Computed values

At the PBEsol level, Ti$_2$N$_2$O (Cmc2$_1$) (uniaxial strain ε = +1% along [100]) (remark: doubtful: the k-points may have missed a band edge, or a crossing of bands) shows a CBM effective mass of 0.93 m₀. According to PET-MAD-S 1.6 (machine-learned potential), Sn4SSe2Te (Pmm2) (-2% biaxial strain in the (001) plane) has an energy relative to the unstrained structure of 6.583 meV per atom and an average in-plane stress (tensile positive) of -1.522 GPa. At the SevenNet-l3i5 (machine-learned potential) level, Ti$_2$Ta$_4$C$_3$N$_3$ (P$\bar{6}$2m) shows a bulk modulus of 286 GPa. According to revTPSS, Co$_2$Mo (Fd$\bar{3}$m) has a magnetic moment per atom of 0.8 μB/atom. At the SCAN level, ScLaCdO$_4$ (I4mm) shows a CBM effective mass of 0.68 m₀. According to EAM (force field), TaWAl6 (P-6m2) has an atomic volume of 17 Å3/atom. According to PBE, Ca2TiSnO6 (P4/mmm) has an E$_{form}$ of -2.5 eV atom⁻¹. According to PBEsol, SnSi2O6 (C222) (+2.4% uniaxial strain along [010]) has an atomic volume of 16 Å3/atom. According to rigid-ion Morse (force field), SnSiGe$_2$O$_8$ (C2/m) (C2/m-ordered, unlike-pair fraction 33%) has an arithmetic mean of the Voigt and Reuss shear moduli of 141.4 GPa, a modulus of elasticity (Hill average) of 361.1 GPa, a maximum zone-centre phonon frequency ω$_{max}$ of the modelled cell of 972.6 cm-1, a configurational energy (P$\bar{1}$ ordering taken as zero) of 19.98 meV per atom, a Hill-averaged Poisson ratio of 0.277 and a speed of sound (longitudinal, polycrystalline) of 8.775 km s⁻¹. At the PBE level, Au3NbSe3S (R3m) shows an E$_{form}$ of -0.4 eV atom⁻¹. According to PBEsol, Mn$_2$SrAs$_2$ (P$\bar{3}$m1) (biaxial ε$_∥$ = -2%, (0001) plane) (remark: not the ground state) has a density of states N(E) averaged over approximately E$_F$ ± 0.2 eV of 0.742 states/eV per atom, an electron spin polarization in an energy window around E$_F$ of 9.84 %, a largest atomic spin magnetic moment of 2.216 μ_B, an energy relative to the unstrained structure of 5.198 meV per atom and an average in-plane stress (tensile positive) of -2.283 GPa. In experiments on unstrained Mn2SrAs2 (trigonal CaAl2Si2-type, P-3m1), the ordered moment is 3.6 μB (for Mn, neutron diffraction). According to MACE-MPA-0 (machine-learned potential), MnSiCO (Cm) (biaxial ε$_∥$ = +0.75%, (001) plane) has an atomic volume of 12 Å3/atom. At the PBE level, Al$_2$FeLaO$_6$ (I$\bar{4}$2m) (remark: not the ground state) shows a magnetic moment per atom of 0.5 μB/atom. At the PBE level, MoNb$_2$TiN$_4$ (P3m1) shows a calculated E$_{gap}$ of 0.0 eV. According to PBEsol, Al$_2$GaInO$_6$ (Cm) has a CBM effective mass of 0.30 m₀. According to LDA, ReMo$_3$S$_7$Te (Cm) (biaxial ε$_∥$ = +2.25%, (100) plane) has a density of states N(E) averaged over approximately E$_F$ ± 0.4 eV of 0.257 states/eV per atom. According to GW (G₀W₀@PBE), SnZrO$_4$ (Cmmm) has a calculated minimum direct band gap of 3.415 eV. According to HSE06@PBE, AlGaAsSb (P3m1) (at the lattice parameters of GaAlPSb) has a calculated E$_{gap}$ of 1.1 eV. At the PBEsol level, Ga$_2$CaS$_4$ (Cccm) (uniaxial strain ε = -1.5% along [100]) shows an energy relative to the unstrained structure of 1.932 meV per atom and an applied uniaxial stress (σ > 0 for tension) of -1.840 GPa. According to PBE, CdAuLu$_6$ (Pm$\bar{3}$) (P = 2 GPa) has a lattice constant a of 5.846 Å, a ρ of 11.30 g/cm^3, a nearest-neighbor distance averaged over all atoms of 2.993 Å, a shortest Lu–neighbor distance in the first coordination shell of 2.901 Å, a longest Lu–X distance (X = first-shell neighbor) of 3.580 Å and a change in cell volume of -3.391 %. According to r2SCAN+rVV10, Ru$_3$TiO$_8$ (C2/m) (-3% strain along [001], no Poisson relaxation) has a calculated E$_{gap}$ of 0.0 eV. According to PBEsol, NbFeBa$_2$O$_6$ (I4/mmm) has a magnetic moment per atom of 0.5 μB/atom. According to PBEsol, CuAlTi$_2$ (P4mm) (remark: without LO-TO splitting) has a top zone-centre optical mode of 295 cm-1. At the PBEsol level, a 2D sheet of HfS$_2$ shows a m$_h$* (harmonic average over directions) of 0.238 m₀.